Calculated properties

| formula | space group | case | functional | remark | result | expt. |
|---|---|---|---|---|---|---|
| ScAlO3 | C2/m | - | PET-OMAD-S (machine-learned potential) | - | cell volume per atom 10.3 Å³ per atom | ScAlO3 (Pnma): volume 9.30 Å³/atom (diffraction) |
| InAlNSb | P3m1 | - | rSCAN | - | density of electronic states g(E) within roughly 0.2 eV on either side of the Fermi level 0.187 states/eV per atom | - |
| Ge2Sb2S5 | P-3m1 | - | PBE | doubtful: it includes the strain energy of another functional's geometry | enthalpy of formation -0.22 eV atom⁻¹ | - |
| GeBi3SbTe7 | P3m1 | (0001) in-plane biaxial strain of +1.5% | HSE06@PBE | doubtful: the step to a band edge, which was taken from another method's bands, may not hold here | theoretical minimum direct energy gap 0.441 eV | - |